{"compound": "lithium cadmium oxide Li2Cd5O5", "space_group": "P3m1", "method": "r2SCAN", "atomic volume [A^3/atom]": 12.9}
{"compound": "Pd2ThO4", "space_group": "I41/a", "method": "r2SCAN", "atomic volume [A^3/atom]": 12.8}
{"compound": "HgCrO4", "space_group": "Cmcm", "method": "r2SCAN", "atomic volume [A^3/atom]": 15.0}
{"compound": "Pr3AsSe2", "space_group": "Immm", "method": "r2SCAN", "atomic volume [A^3/atom]": 27.7}
{"compound": "cesium copper sulfide CsCuS3", "space_group": "C2/c", "method": "r2SCAN+rVV10", "atomic volume [A^3/atom]": 24.6}
{"compound": "Sr4PdO6", "space_group": "R-3c", "method": "r2SCAN", "atomic volume [A^3/atom]": 14.8}
{"compound": "AgCuZnSnTe4", "space_group": "I-4", "method": "r2SCAN+rVV10", "atomic volume [A^3/atom]": 29.8}
{"compound": "CdAsP", "space_group": "Pna2_1", "method": "r2SCAN+rVV10", "atomic volume [A^3/atom]": 24.9}
{"compound": "NaBaBO3", "space_group": "C2/m", "method": "rev-vdW-DF2", "atomic volume [A^3/atom]": 13.5, "measured": "volume = 13.52 Å³/atom (296 K, diffraction)"}
{"compound": "Ni-Ga-Al compound Ni2GaAl2", "space_group": "P-3m1", "method": "r2SCAN", "atomic volume [A^3/atom]": 13.6}
{"compound": "CoPSe", "space_group": "Pbca", "method": "r2SCAN+rVV10", "atomic volume [A^3/atom]": 14.6}
{"compound": "TaVGeC", "space_group": "P-3m1", "method": "r2SCAN", "atomic volume [A^3/atom]": 13.0}
{"compound": "silver magnesium aluminum selenide AgMg2AlSe4", "space_group": "I-42m", "method": "r2SCAN+rVV10", "atomic volume [A^3/atom]": 25.1}
{"compound": "trirutile magnesium bismuthate", "method": "HSE06", "atomic volume [A^3/atom]": 12.6}
{"compound": "Ti2NbZn", "space_group": "Fm-3m", "method": "r2SCAN+rVV10", "atomic volume [A^3/atom]": 16.1}
{"compound": "Ta-Co-Ni compound TaCoNi2", "space_group": "Amm2", "method": "r2SCAN", "atomic volume [A^3/atom]": 11.9}